First-principles data

At the r2SCAN level, MnCo2Al5 (space group I4/mmm) shows a magnetic moment of 0.20 μB per atom.

According to PBEsol, ZnY2GeN4 (space group I-42m) has a CBM effective mass of 0.23 m_0.

According to r2SCAN, SrMnAlIn2 (space group P4/mmm) (remark: not the ground state; doubtful) has a minimum optical phonon frequency ω_min at the Γ point (imaginary modes negative) of 63.02 cm-1.

According to PBEsol, Cu₈Sn (space group No. 139) has an incompressibility of 150 GPa.

According to PBEsol, YLuSn (space group No. 129) has an E_form of -0.64 eV/atom.

At the r2SCAN level, CoPt (space group P-3m1) (on the lattice of CoNi) shows a density of states within about 0.2 eV of the Fermi energy of 0.504 states/eV per atom, an average Fermi velocity of 6.476 10⁵ m/s, a spin polarisation in the vicinity of the Fermi level of -43.86 % and a maximum atom-resolved spin moment of 1.837 μ_B. In experiments on unstrained CoPt (P4/mmm), the ordered moment is 1.7 μB (powder, for Co, neutron diffraction).

According to r2SCAN, CeGa (space group Pm-3m) has a density of states within about 0.2 eV of the Fermi energy of 0.411 states/eV per atom, an average Fermi velocity of 3.109 10⁵ m/s, a spin polarisation in the vicinity of the Fermi level of 21.50 %, a maximum atom-resolved spin moment of 0.843 μ_B and an E − E(Cmcm) of -12.95 meV atom⁻¹.

According to r2SCAN, BaMn2F6 (space group P-31m) has a magnetic moment of 1.11 μB per atom.

At the PBEsol level, CsRbTeSe (space group No. 156) shows an E_form of -0.88 eV/atom.

According to r2SCAN+D3(BJ), C26H10F4S4 (space group P21/c) (at 2 GPa) (remark: doubtful: the k-points may have missed a band edge, or a crossing of bands) has a m_h* (harmonic average over directions) of 4.159 m_0.

According to rev-vdW-DF2, Nb3S2Te4 (space group P3m1) has a cell parameter a of 3.519 Å, a unit-cell edge length c of 20.50 Å, a mass per unit volume of 6.445 g/cm^3 and an average nearest-neighbour interatomic distance of 2.701 Å.

At the MACE-MPA-0 (machine-learned potential) level, AgCu₂O₄ (space group No. 74) shows an energy relative to the P1̄ ordering with 67% unlike pairs of 34.56 meV atom⁻¹.

According to LDA, Sc₂Pd₆B (space group No. 225) (remark: doubtful: the average over energy may be far from the value at the Fermi level itself, and can even change the other way) has a density of states within about 0.2 eV of the Fermi energy of 0.714 states/eV per atom.

At the PBEsol level, MoIr₂ (space group No. 191) (fixed MoNi₂ cell) (remark: doubtful) shows an average Fermi velocity of 6.897 10⁵ m/s.

At the M06-SX level, C₆H₁₁NO₂ (space group No. 33) (pressure: 2 GPa) shows a calculated smallest valence-to-conduction band gap at the same k-point of 6.934 eV.

According to PBEsol, a 2D sheet of VPtSe₂Te₂ has a density of states within about 0.2 eV of the Fermi energy of 0.554 states/eV per atom, a spin polarisation in the vicinity of the Fermi level of 43.60 % and a maximum atom-resolved spin moment of 0.751 μ_B.

According to SevenNet-0 (machine-learned potential), Mg₃SnSi₂O₈ (space group No. 12) has a cell volume per atom of 12.6 Å³ per atom.

According to PBEsol, WRh (space group Amm2) (on the lattice of CrRh) has a calculated band gap E_g of 0.00 eV. As measured, unstrained WRh (phase not stated) has a band gap of 0 eV (a metal, no gap).

According to HSE06, TaTiPt10 (space group Pmmm) has a density of states within about 0.4 eV of the Fermi energy of 0.545 states/eV per atom.

According to r2SCAN+rVV10, Mg2ZrCu (space group I4/mmm) (remark: doubtful: it includes the strain energy of another functional's geometry) has an E_form of -0.08 eV/atom.

According to PBEsol, RbKNaP (space group No. 186) has an E_form of -0.25 eV/atom.

According to r2SCAN+D4, LuAlH₆ (space group No. 166) (pressure: 2 GPa) (remark: doubtful) has a m_h* (harmonic average over directions) of 0.457 m_0.

At the BEEF-vdW level, ZnV₂O₄ (space group No. 141) (pressure: 2 GPa) shows a density of states within about 0.4 eV of the Fermi energy of 0.582 states/eV per atom and a maximum atom-resolved spin moment of 1.611 μ_B. In experiments on ZnV2O4 (I41/amd) at ambient pressure, the ordered moment is 0.65 μB (for V, 1.8 K, neutron powder diffraction).

According to TPSSh, CrTeBr (space group No. 12) has a magnetic moment of 1.00 μB per atom.

At the HSE06 level, SrV₁₀O₁₅ (space group No. 64) (uniaxial strain ε = +2% along [010]) (remark: doubtful) shows a magnetic moment of 0.23 μB per atom.

According to revTPSS, Si5C (space group P2/m) (-1.5% biaxial strain in the (001) plane) has a calculated band gap E_g of 0.00 eV.

At the MS-B86bl level, Co₄Al₃Ge (space group No. 123) (pressure: 10 GPa) shows a density of states within about 0.2 eV of the Fermi energy of 0.327 states/eV per atom, a spin polarisation in the vicinity of the Fermi level of 58.76 % and a maximum atom-resolved spin moment of 0.696 μ_B.

At the HSE06 level, CaIn₂I₄ (space group No. 12) (remark: doubtful: it includes the strain energy of another functional's geometry) shows an E_form of -1.10 eV/atom.

At the r2SCAN level, InGaAlSb3 (space group Cm) shows a density of states within about 0.4 eV of the Fermi energy of 0.444 states/eV per atom.

According to WC, Mg2Pt2ZnIn (space group P-4m2) (at 4 GPa) has a density of states within about 0.2 eV of the Fermi energy of 0.405 states/eV per atom.

According to r2SCAN+SOC, ditantalum silicide (space group No. 140) (ε = +2.4% along [110], all other strain components zero) has a density of states within about 0.2 eV of the Fermi energy of 0.418 states/eV per atom, an energy relative to the unstrained structure of 11.47 meV atom⁻¹ and a uniaxial stress (tension positive) of 9.256 GPa.

According to PBEsol, AgZnIn₂ (space group No. 166) (under biaxial strain of +2.4% in the (0001) plane) has a cell volume per atom of 20.6 Å³ per atom.